{"compound": "tetragonal AlAg2BSe4", "space_group": "I-4", "system": "calculated at 300 K", "method": "r2SCAN meta-GGA", "κ_L,a [W/m-K]": 0.81, "LTC along the b-axis [W/m-K]": 0.81, "c-axis phonon thermal conductivity k_ph [W/m-K]": 0.61}
{"compound": "monoclinic AlGaBaO4", "space_group": "C2", "method": "r2SCAN meta-GGA", "remark": "signs depend on the cell's orientation", "piezo constant e14 [C/m²]": -0.25, "piezo constant e16 [C/m²]": -0.49, "piezo constant e21 [C/m²]": -0.42, "piezo constant e22 [C/m²]": -0.94, "piezo constant e23 [C/m²]": -0.13, "piezo constant e25 [C/m²]": -0.26}
{"compound": "monoclinic NaZn(CO3)(OH)", "space_group": "Pc", "method": "r2SCAN meta-GGA", "remark": "signs depend on the cell's orientation", "piezoelectric strain coefficient d11 [pC/N]": 0.8, "piezoelectric strain coefficient d12 [pC/N]": 6.1, "piezoelectric strain coefficient d13 [pC/N]": -6.6, "piezoelectric strain coefficient d15 [pC/N]": 10.1, "piezoelectric strain coefficient d24 [pC/N]": -10.5, "piezoelectric strain coefficient d26 [pC/N]": 15.2}
{"compound": "MgBeTe2", "space_group": "Pmn21", "system": "holes", "method": "r2SCAN + spin-orbit coupling", "peak τ-scaled power factor σS²/τ at 300 K under the constraint abs(S) ≥ 100 μV K⁻¹ [×10¹⁰ W/(m K² s)]": 4.0}
{"compound": "sulvanite-type NbCu3Te4", "system": "holes in the valence band", "method": "HSE06 + spin-orbit coupling", "peak thermoelectric power factor per relaxation time at 300 K [×10¹⁰ W/(m K² s)]": 5.3, "peak thermoelectric power factor per relaxation time at 600 K [×10¹⁰ W/(m K² s)]": 17, "peak thermoelectric power factor per relaxation time at 900 K [×10¹⁰ W/(m K² s)]": 31}
{"compound": "chalcopyrite CdGeAs2", "method": "r2SCAN+rVV10", "remark": "without LO-TO splitting", "maximum zone-center phonon frequency (no LO-TO splitting) [cm-1]": 266, "experimental value": "highest zone-centre phonon = 274 cm⁻¹ (at room temperature, by Raman scattering, on a slice of an ingot)"}
{"compound": "monoclinic Ba6Te5Se", "space_group": "C2/m", "system": "calculated at 600 K", "method": "r2SCAN+rVV10", "lattice thermal conductivity κ_L [W/m-K]": 2.3, "κ_L (isotopically pure) [W/m-K]": 2.3, "phonon thermal conductivity for a grain size of 100 nm [W/m-K]": 1.8, "phononic thermal diffusivity [mm²/s]": 2.3, "constant-volume heat capacity [MJ/(m³ K)]": 0.98, "heat-capacity-weighted mean anharmonic linewidth relative to frequency (%)": 2.7}
{"compound": "monoclinic AgP2", "space_group": "P21/c", "system": "CB electrons", "method": "r2SCAN + spin-orbit coupling", "remark": "The undoped crystal's own electrons and holes change the coefficient by 10 μV/K or more up to 10¹⁸ per cm³ at 900 K, and the second set's often at heavier doping and lower temperature too. Those values hang on the gap, and on giving electrons and holes the same relaxation time. r2SCAN usually makes a gap too narrow. HSE06 gives these bands a gap of 1.23 eV", "Seebeck coefficient (1e+18 cm⁻³ doping, 600 K) [μV K⁻¹]": -587, "Seebeck coefficient (1e+19 cm⁻³ doping, 600 K) [μV K⁻¹]": -392, "Seebeck coefficient (1e+20 cm⁻³ doping, 600 K) [μV K⁻¹]": -217, "Seebeck coefficient (1e+21 cm⁻³ doping, 600 K) [μV K⁻¹]": -108}
{"compound": "perovskite ScHoO3", "method": "r2SCAN meta-GGA", "phonon free energy F_ph(50 K) [meV atom⁻¹]": 62, "phonon free energy F_ph(100 K) [meV atom⁻¹]": 60, "phonon free energy F_ph(200 K) [meV atom⁻¹]": 51, "phonon free energy F_ph(298 K) [meV atom⁻¹]": 34, "phonon free energy F_ph(600 K) [meV atom⁻¹]": -56, "phonon free energy F_ph(1000 K) [meV atom⁻¹]": -231}
{"compound": "tetragonal CoSb2O6", "space_group": "P42/mnm", "system": "calculated at 600 K", "method": "r2SCAN+U", "3rd-order/2nd-order force ratio in percent for thermal displacements with classical statistics": 18, "four-phonon percentage of the total scattering rate of heat-carrying phonons": 7, "percentage of lattice thermal conductivity from wave-like tunnelling": 5}
{"compound": "orthorhombic AlFeO3", "space_group": "Pna21", "system": "calculated at 600 K", "method": "r2SCAN+U", "phonon frequency below which 50% of the heat is carried for a grain size of 100 nm [cm-1]": 96, "phonon frequency below which 90% of the heat is carried for a grain size of 100 nm [cm-1]": 251}
{"compound": "monoclinic CaTa2O11P2", "space_group": "C2/c", "system": "calculated at 300 K", "method": "r2SCAN meta-GGA", "3rd-order/2nd-order force ratio in percent for thermal displacements with classical statistics": 13, "four-phonon percentage of the total scattering rate of heat-carrying phonons": 10, "percentage of lattice thermal conductivity from wave-like tunnelling": 18}